Calculated properties

We ran optPBE-vdW on C₆H₅BrN₂ in P1̄ (remark: doubtful) and found that its harmonic mean of the directional hole effective masses is 4.620 m₀.
When RuCo2NiAl4 in P4/mmm (-1.2% biaxial strain in the (100) plane) is calculated with HSE03, the calculated band gap is 0.00 eV.
When Ti₂Ni₄ZnAl in P3̄m1 is calculated with HSE, the ΔE_f is -0.41 eV/atom.
We ran PET-MAD-S 1.6 (machine-learned potential) on Rb₃NaAu₂Bi₂ in Pm and found that its min. optical phonon freq. at Γ (imag. as negative) is 33.19 cm^-1.
When CaBi₂TiO₆ in R3 (at a pressure of 8 GPa) is calculated with AM05, the electron effective mass is 1.21 m₀.
When BaAu in Pnma is calculated with GGA-PBEsol, the electronic DOS in a window of about ±0.2 eV centered on the Fermi energy is 0.626 states/eV per atom.
We ran rVV10 on scandium oxyiodide in C2/m ((100) biaxial strain, ε = -2%) and found that its electron effective mass is 1.59 m₀.
We ran SevenNet-l3i5 (machine-learned potential) on Pt7Ni in I4/mmm (remark: not the ground state) and found that its atomic volume is 15.3 Å3/atom.
When Pb3SnSe2Te2 in P4/mmm is calculated with DFT-LDA (remark: doubtful: it includes the strain energy of another functional's geometry), the ΔE_f is -0.36 eV/atom.
We ran HSE06+D3(BJ) on C12H6S6 in C2/c and found that its atomic volume is 13.5 Å3/atom.
When Sc3NiCu2Al3 in P-62m is calculated with r²SCAN, the atomic volume is 16.2 Å3/atom.
When Ba2Bi2O5 in Ima2 (-1.5% biaxial strain in the (001) plane) is calculated with GGA-PBEsol, the strain energy E_s is 3.756 meV/atom and the half-trace of the in-plane stress tensor (compression negative) is -2.035 GPa.
We ran TASK on MgGa₂GeO₆ in R3̄ and found that its calculated E_g (direct) is 5.676 eV.
We ran r²SCAN on CsHg in P1̄ and found that its atomic volume is 48.8 Å3/atom.
We ran HSE12s on CH₂P₄ in P1 and found that its calculated band gap is 2.13 eV.
When Fe3Co4 in I4/mmm is calculated with MACE-MPA-0 (machine-learned potential), the atomic volume is 11.6 Å3/atom.
When Ti₆O in P3̄1c ((0001) biaxial strain, ε = +2%) is calculated with SevenNet-0 (machine-learned potential), the atomic volume is 15.6 Å3/atom. Measurements on unstrained Ti6O (P-31c) find a volume of 15.49 Å³/atom (diffraction).
We ran r²SCAN on CoIn₂ in Fddd (under uniaxial strain of +0.75% in the [001] direction) and found that its a-axis length is 5.147 Å, its b-axis length is 9.477 Å, its cell length c is 17.82 Å, its crystal density is 8.821 g/cc, its avg. NN distance r_NN is 2.659 Å and its minimum distance from Co to its nearest neighbors is 2.656 Å. Measurements on CoIn2 (Fddd) find a = 5.282, b = 9.402, c = 17.846 Å (diffraction, on the paper's own axes). Measurements on unstrained CoIn2 (CuMg2 type, Fddd) find a density of 8.68 g/cm³.
We ran TASK on Na3RuF7 in Cm and found that its highest spin moment of any atom is 1.695 Bohr magnetons.
When Mg₂PN₃ in Cmc2₁ is calculated with r²SCAN, the G_H is 96.38 GPa, the Hill Young's modulus E_H is 242.1 GPa, the Hill-averaged Poisson ratio is 0.256, the longitudinal wave velocity of the polycrystalline aggregate is 9.676 km s⁻¹ and the polycrystalline transverse sound velocity is 5.540 km s⁻¹.
When Fe₅Ga₂Si in I4/mmm ((001) biaxial strain, ε = +1.5%) is calculated with r²SCAN, the electronic DOS in a window of about ±0.2 eV centered on the Fermi energy is 0.956 states/eV per atom, the spin polarization near the Fermi level is -52.64 % and the highest spin moment of any atom is 2.575 Bohr magnetons.
We ran B3LYP on NaBe₄P₃ in R3̄m and found that its calculated E_g (direct) is 3.370 eV.
We ran GGA-PBEsol on PdCu5 in P-62m and found that its electronic DOS in a window of about ±0.2 eV centered on the Fermi energy is 0.352 states/eV per atom, its G_H is 51.74 GPa, its Hill Young's modulus E_H is 141.2 GPa, its elastic stiffness c11 is 249.2 GPa, its elastic stiffness c12 is 158.4 GPa and its elastic stiffness c13 is 113.7 GPa.
When Ga₂SiSe in Fdd2 is calculated with r²SCAN, the a-axis length is 8.031 Å, the b-axis length is 8.033 Å, the cell length c is 11.47 Å, the crystal density is 4.424 g/cc and the avg. NN distance r_NN is 2.426 Å.
We ran vdW-DF2 on Zn₃TlInSe₆ in R3 and found that its calculated band gap is 0.43 eV.
When boron triiodide in P6₃/m (at a pressure of 6 GPa) is calculated with rev-vdW-DF2, the harmonic mean of the directional hole effective masses is 0.555 m₀.
We ran WC on MoCo₄Pt in F4̄3m and found that its electronic DOS in a window of about ±0.2 eV centered on the Fermi energy is 1.513 states/eV per atom, its spin polarization near the Fermi level is -56.89 % and its highest spin moment of any atom is 0.772 Bohr magnetons.
When VPt₄Se₁₀ in C2/m is calculated with rev-vdW-DF2, the ΔE_f is -0.40 eV/atom.
When SrMnIn₃ in Pm3̄m (under uniaxial strain of +2% in the [001] direction) is calculated with PBEsol+DMFT, the highest long-lived on-site d-electron moment in the paramagnetic (PM) phase is 3.464 Bohr magnetons and the maximum short-time (τ = 0) d-shell moment is 3.676 Bohr magnetons.
When TiWMoCo in Imm2 (+0.5% uniaxial strain along [010]) is calculated with EAM (force field), the strain energy E_s is 0.272 meV/atom and the applied uniaxial stress (σ > 0 for tension) is 1.153 GPa.
We ran r²SCAN on tungsten mononitride in P6₃mc ((0001) biaxial strain, ε = +1.6%) (remark: doubtful) and found that its strain energy E_s is 9.656 meV/atom.
We ran HSE on Pt₇Ni₅ in Pmm2 ((010) biaxial strain, ε = +1%) and found that its magnetic moment is 0.61 Bohr magnetons per atom.